First-principles data

According to DFT (PBEsol), the IrPd2NiSi2(11-20) surface (#156) (t_film = 4.0 Å) has an E_surf of 1.90 J/m2.
At the SevenNet-0 (machine-learned potential) level, ZnCd3Se4O12 (#2) shows a bulk modulus B_0 of 69 GPa.
At the PET-MAD-S 1.6 (machine-learned potential) level, an Al dopant on a Nb site in TaNbS3Se (#156) (1 out of 4) (remark: doubtful: it includes the strain energy of another functional's geometry) shows a substitution energy E_sub of 2.19 eV.
According to r2SCAN meta-GGA, a neutral N monovacancy (site 2 of 4) in α-trisilicon tetranitride (#159) (28-atom simulation cell, Si-rich chemical potentials) (remark: doubtful: it includes the strain energy of another functional's geometry) has a formation energy of 3.98 eV.
At the WC level, delta-WN (P-6m2) shows an electronic DOS in a window of about ±0.2 eV centered on the Fermi energy of 0.528 states/eV per atom and an average electron speed at the Fermi level of 6.938 10⁵ m/s.
According to DFT-LDA, an Ag dopant on a Cd site (3-fold site) in KCd4P3 (#166) (25% Ag-doped, under -3% (0001) epitaxial strain) (remark: doubtful) has a net spin magnetization integrated over the cell of 0.000 Bohr magnetons and a highest spin magnetic moment among all atomic sites of 0.000 Bohr magnetons.
According to r2SCAN meta-GGA, a nanosheet of 2H-vanadium(IV) telluride (4L) (remark: doubtful: it includes the strain energy of another functional's geometry) has a cleaving energy of 0.01 J/m2.
According to r2SCAN+rVV10, MgRuN2 (R3m) has an average electron speed at the Fermi level of 1.921 10⁵ m/s.
According to DFT-LDA, NiFe (#12) has an electronic DOS in a window of about ±0.2 eV centered on the Fermi energy of 0.901 states/eV per atom, an average electron speed at the Fermi level of 2.791 10⁵ m/s, an electron spin polarization in an energy window around E_F of -64.33 % and a highest spin magnetic moment among all atomic sites of 2.652 Bohr magnetons. In the lab, NiFe (alloy, Fm-3m) shows an ordered moment of 2.6 μB (for Fe, neutron diffuse scattering).
According to r2SCAN meta-GGA, the Zr2InC MAX phase(10-10) surface (t_film = 8.7 Å) has an electronic DOS in a window of about ±0.2 eV centered on the Fermi energy of 0.616 states/eV per atom.
According to HSE06@PBE, the (110) surface of rock-salt PbSe (Fm-3m) (17.5 Å film) has an electron affinity (EA) of 3.85 eV. When PbSe (Fm-3m) is measured, the electron affinity is 4.2 eV.
According to DFT (PBE), Si4Ge2CSn (#156) has a mean atomic volume of 20.4 Å³ per atom.
According to DFT (PBE), the YNi2Si2(100) surface (#139) (t_film = 3.9 Å) (remark: doubtful: it includes the strain energy of another functional's geometry) has an E_surf of 1.78 J/m2.
According to DFT (PBE), Pb substituting for Ti in rock-salt TiN (Fm-3m) (1 in 16) has a substitution energy E_sub of 8.96 eV.
According to optB88-vdW, WSnTeSe3 (#12) has an electronic DOS in a window of about ±0.4 eV centered on the Fermi energy of 0.479 states/eV per atom.
At the DFT (PBE) level, a nanosheet of stannic sulfide shows an electron affinity (EA) of 5.23 eV.
At the DFT (PBEsol) level, a slab model of the (100) surface of lanthanum gallium oxide (around 8 angstroms thick, outermost oxygen swapped out for sulfur) shows an electron affinity (EA) of 4.74 eV.
According to AM05, the (11-20) surface of NaBiTe2 (R-3m) (9.0 Å film) (remark: doubtful: it includes the strain energy of another functional's geometry) has an E_surf of 0.28 J/m2.
According to rigid-ion Morse (force field), Mg2Zn2SnGe3O12 (#146) has a polycrystalline shear modulus in the Voigt-Reuss-Hill approximation of 79.21 GPa, a Hill Young's modulus E_H of 206.8 GPa, a c11 of 350.1 GPa, a c12 of 142.5 GPa, a c13 of 86.52 GPa and a c33 of 284.5 GPa.
According to LAK, a nanosheet of carborundum (#187) (1-layer) has an ionization potential (IP) of 5.15 eV. Experiment gives SiC (phase not stated) an ionisation energy of 6.46 eV (p-type; sum of electron affinity and band gap).
At the PBE0@PBE level, a nanosheet of rhombohedral tungsten(IV) sulfide (3L) (remark: doubtful) shows an ionization potential (IP) of 5.58 eV. Experiment gives WS2 (R3m) an ionisation energy of 5.74 eV (film, 1 layer).
According to DFT (PBEsol), the TlBiSeTe(11-20) surface (#160) (t_film = 4.4 Å) has a mean nearest-neighbor separation of 2.823 Å, a slab thickness d between the centres of the outermost atoms of 2.364 Å and a separation of the closest pair of atoms of 2.666 Å.
According to PET-OMat-S (machine-learned potential), B2 cobalt monoaluminide has a mean atomic volume of 11.6 Å³ per atom.
According to DFT-LDA, the SnSiGe2(001) surface (#12) (film thickness: 14.2 Å, termination: H) has a calculated band gap of 0.35 eV.